We ran SevenNet-l3i5 (machine-learned potential) on Zn4OS3 [Pmn21] and found that its V/N is 18.0 A^3/atom.
When magnesite (magnesium carbonate) (at p = 10 GPa) is calculated with optPBE-vdW, the calculated energy gap is 5.13 eV.
We ran r²SCAN on AgAsO4Zn [No. 82] and found that its CBM effective mass is 0.35 mₑ.
We ran HISS on MgGa2SnN4 [Pmm2] and found that its ΘD (elastic) is 573.0 K.
We ran r²SCAN on SbTe5 [No. 10] (+2% biaxial strain parallel to (001)) and found that its largest Sb–ligand distance in the first coordination shell is 3.154 Å and its lattice strain perpendicular to the (001) planes is -2.764 %.
When CoGaOsTi [No. 216] is calculated with HSEsol, the lowest zone-center optical phonon frequency (negative if imaginary) is 224.1 cm⁻¹.
We ran WC on GaRuZr [No. 189] and found that its V/N is 16.2 A^3/atom.
We ran HSE on ordered AgInS0.5Te1.5 [No. 5] (at p = 1.5 GPa) and found that its calculated minimum direct band gap is 1.127 eV.
We ran r2SCAN+D3(BJ) on AsH2O6PZr [No. 143] and found that its hole effective mass mh* harmonically averaged over directions is 4.483 mₑ, its ω_max(Γ) of the simulation cell is 2553 cm⁻¹ and its formation energy referenced to the P-3 phases of H2P2ZrO6 and H2As2ZrO6 is 3.087 meV per atom.
When Be2N3P [No. 36] (at p = 10 GPa) is calculated with PET-MAD-S 1.6+D3(BJ) (machine-learned potential), the V/N is 7.4 A^3/atom.
When In2N6Sc3Y [No. 156] is calculated with HSEsol, the V/N is 12.0 A^3/atom.
We ran r²SCAN on hexagonal diamond silicon (remark: without LO-TO splitting) and found that its highest-frequency Γ mode without LO–TO splitting is 514 cm⁻¹. As measured, it has a highest zone-centre phonon of 516 cm⁻¹ (4-layer polytype, powder, Raman at room temperature).
When Mg2ZnO3 [Pmmm] is calculated with r²SCAN, the heat of formation is -2.55 eV per atom.
When potassium cyanide [No. 59] is calculated with GGA-PBEsol, the average ε∞ is 2.114 and the zero-frequency electronic refractive index (directional average) is 1.454. As measured, KCN (cubic, Fm-3m) has a refractive index of 1.41 (at 589 nm).
We ran r²SCAN on In2Ga2N3Sb [R3m] (at 8 GPa) (remark: without LO-TO splitting) and found that its highest-frequency Γ mode without LO–TO splitting is 684 cm⁻¹.
We ran Tersoff (force field) on ordered Ge0.25Si0.75 [No. 10] (-1.5% biaxial strain parallel to (010)) (remark: without LO-TO splitting) and found that its highest-frequency Γ mode without LO–TO splitting is 548 cm⁻¹. Experimentally, Ge0.25Si0.75 (diamond-type random alloy, Fd-3m) has a highest zone-centre phonon of 502 cm⁻¹ (film, 300 K, Raman scattering).
We ran OFR2 on LiLuNiSn [No. 216] (+2% biaxial strain parallel to (001)) and found that its calculated minimum direct band gap is 0.916 eV.
We ran B3LYP on ilmenite nickel titanate [No. 148] (uniaxial [0001] strain of -1.5%, laterally clamped) (remark: not the ground state) and found that its total magnetic moment per atom is 0.40 μB per atom. Measurements on unstrained NiTiO3 (R-3) find a saturation moment per atom of 0.446 μB (in a saturating field, 1.5 K, pulsed-field magnetisation).
When NbVW [Imma] is calculated with r2SCAN+SOC, the electronic density of states near the Fermi level (within about 0.2 eV) is 0.462 states/eV per atom.
When gallium arsenate [No. 65] is calculated with GGA-PBEsol, the CBM effective mass is 0.21 mₑ.
When defect chalcopyrite zinc aluminum telluride is calculated with GGA-PBEsol, the lowest zone-center optical phonon frequency (negative if imaginary) is 60.09 cm⁻¹, the κl,avg (300 K) is 4.516 W m⁻¹ K⁻¹, the lattice thermal conductivity κ⊥ (normal to c) at 300 K is 4.365 W m⁻¹ K⁻¹, the lattice contribution to the c-axis thermal conductivity at 300 K is 4.817 W m⁻¹ K⁻¹ and the average lattice thermal conductivity of the isotopically pure crystal at 300 K is 4.638 W m⁻¹ K⁻¹.
When Fe4MgZr [No. 216] is calculated with SCAN, the electronic density of states near the Fermi level (within about 0.2 eV) is 0.997 states/eV per atom, the near-EF spin polarization is -62.37 % and the largest on-site spin moment is 2.388 μB.
When BCoMn [No. 46] is calculated with r²SCAN, the total magnetic moment per atom is 1.36 μB per atom.
When BaPb4S6Sn [No. 12] is calculated with PET-MAD-S 1.6 (machine-learned potential), the shear modulus (VRH average) is 24.38 GPa, the isotropic Young's modulus in the Voigt–Reuss–Hill (VRH) scheme is 62.67 GPa, the ω_max(Γ) of the simulation cell is 241.1 cm⁻¹, the formation energy referenced to the C2/m phases of Ba5SnS6 and Pb5SnS6 is 2.969 meV per atom, the Voigt-Reuss-Hill Poisson ratio ν_VRH is 0.285 and the vL (polycrystal) is 3.558 km s⁻¹.